Within HSEsol, wurtzite gallium(III) arsenide [P6$_3$mc] is found to have a theoretical band gap of 1.19 eV. Experimentally, GaAs (F-43m) has a band gap of 1.4 eV (300 K).
Within DFT (PBEsol), NiAs-type cobalt monosulfide [P6$_3$/mmc] (same cell size and shape as CrS) is found to have a mean distance to the nearest neighbour of 2.371 Å and a mean distance from the Co site to its 6 nearest neighbours of 2.371 Å.
Within DFT (PBE), tetragonal In$_2$ClI [P4/mmm] is found to have a mean electron effective mass of 0.38 electron masses.
Within HSEsol, monoclinic Y$_5$Al$_3$N$_8$ [C2/m] is found to have a theoretical smallest direct gap of 2.046 eV.
orthorhombic TiMn$_2$NbO$_8$ [Cmmm] was studied in r2SCAN meta-GGA (remark: not the ground state; doubtful: differences from other cells or methods may come from unequal k-meshes, smearings or other settings), where its largest spin moment on one atom equals 2.872 μB.
orthorhombic Mg$_3$SSe$_2$ [Imm2] was studied in SevenNet-l3i5 (machine-learned potential), where its formation energy equals -1.30 eV per atom.
Within DFT (PBE), rock salt lithium chloride (under biaxial strain of +1.6% in the (110) plane) is found to have an energy relative to the unstrained cell of 1.840 meV/atom and a mean in-plane stress, positive in tension of 1.058 GPa.
Within DFT (PBEsol), pyrochlore cadmium pyrotantalate (+2% [110] uniaxial strain) is found to have a theoretical band gap of 1.93 eV. Experiment gives unstrained Cd2Ta2O7 (Fd-3m) a band gap of 3.35 eV.
tetragonal GeSiS$_4$ [I-4] (+2.4% [110] uniaxial strain) was studied in WC (remark: doubtful), where its hole mass (harmonic mean over directions) equals 1.140 m_e.
rhombohedral ZrTi$_4$N$_5$ [R-3m] was studied in PET-OMat-S (machine-learned potential), where its lowest optical phonon at the zone centre (negative if imaginary) equals 117.0 cm⁻¹.
Ti2Hf3Nb2C7 [Imm2] (+0.75% biaxial strain in the (001) plane) was studied in MACE-MPA-0 (machine-learned potential), where its energy relative to the unstrained cell equals 2.318 meV/atom and its mean in-plane stress, positive in tension equals 4.235 GPa.
Within DFT (PBE), In5GaP2Sb4 [Cm] (+1% biaxial strain in the (001) plane) is found to have a volume of 32.4 Å³ per atom.
orthorhombic LuVHg [Fmm2] (under biaxial strain of -3% in the (010) plane) was studied in DFT (PBE), where its largest spin moment on one atom equals 2.324 μB.
KSnI2Br [Amm2] (at 1.5 GPa) was studied in HSEsol, where its theoretical band gap equals 0.42 eV.
orthorhombic Sn$_2$GePb [Pmm2] was studied in r2SCAN meta-GGA, where its density of states within about 0.2 eV of the Fermi level equals 0.101 states/eV per atom.
monoclinic SnSi$_4$C$_2$Ge$_3$ [Cm] was studied in WC, where its density of states within about 0.2 eV of the Fermi level equals 0.117 states/eV per atom.
cubic LiPbBi [F-43m] was studied in revPBE, where its formation energy equals -0.15 eV per atom.
hcp Au [P63/mmc] was studied in optB88-vdW, where its volume equals 18.0 Å³ per atom. Experiment gives Au (P63/mmc) a volume of 17.77 Å³/atom (diffraction).
B4 magnesia was studied in PET-MAD-S 1.6 (machine-learned potential), where its volume equals 11.8 Å³ per atom. In experiments on MgO (Fm-3m), the volume is 9.44 Å³/atom (diffraction).
orthorhombic ZrTiMn [Imma] was studied in r2SCAN+rVV10 (remark: doubtful: it includes the strain energy of another functional's geometry), where its formation energy equals 0.01 eV per atom.
WIr [P4/nmm] was studied in PET-OMat-S (machine-learned potential), where its volume equals 15.4 Å³ per atom. Experiment gives WIr (Pmma) a volume of 14.78 Å³/atom (diffraction).
rhombohedral Cd$_2$SeTe [R3m] (under biaxial strain of -1.2% in the (0001) plane) was studied in PW91 (remark: doubtful: the gap is so narrow that the bands may be crossed or inverted), where its theoretical band gap equals 0.09 eV.
orthorhombic Si$_2$GeO$_6$ [C222] was studied in mBJ, where its theoretical smallest direct gap equals 7.417 eV.
Within DFT (PBE), hexagonal Ta$_5$P$_6$ [P6$_3$/mcm] is found to have a lattice constant a of 6.046 Å, a lattice constant c of 11.77 Å, a density of 9.725 g/cm³, a mean distance to the nearest neighbour of 2.510 Å, a shortest distance from Ta to its first shell of neighbours of 2.508 Å and a longest distance from Ta to its first shell of neighbours of 2.592 Å.